crystal  space group  method  remark  V/N [Å³/atom]  measured
Mo2TaTi3  P4/mmm, tetragonal  r2SCAN+SOC  -  16.6  -
VB  Pnma  HSE  -  8.8  VB (Cmcm): volume = 9.43 Å³/atom (diffraction)
B4CaNb  P6/mmm, hexagonal  SevenNet-l3i5 (machine-learned potential)  -  10.6  -
Ge2ScY2  P4/mbm, tetragonal  r²SCAN  -  22.9  -
Be3CuS4  P-43m, cubic  MACE-MPA-0 (machine-learned potential)  -  15.5  -
orthorhombic ClO4Tl  -  SevenNet-0 (machine-learned potential)  doubtful: it relaxed to a cell whose proportions differ from the given one's by over 8%  18.3  volume = 17.02 Å³/atom (diffraction)
wurtzite BiIn  -  PET-MAD-S 1.6 (machine-learned potential)  -  38.5  BiIn (P4/nmm): volume = 29.88 Å³/atom (diffraction)
La2MnNiO6  P2_1/c, monoclinic  SevenNet-0 (machine-learned potential)  -  12.0  -
SnWMoSe3S3  Cm  r2SCAN+D3(BJ)  -  21.2  -
FMnSe  P3m1, trigonal  rVV10  -  17.8  -
Al2Cu4GaInS8  Amm2, orthorhombic  HSE  -  19.3  -
Ba2HgO3  C2/c, monoclinic  GGA-PBEsol  -  19.0  -
Zn5In2Te4Se4  C2  r²SCAN  -  28.0  -
BaCoMnP2  I-4m2, tetragonal  GGA-PBEsol  -  17.3  -
Li2Na3O4Ru  C2, monoclinic  r²SCAN  -  12.9  -
Au2Pb2Sn2Sr3  Cm, monoclinic  MACE-MPA-0 (machine-learned potential)  -  30.4  -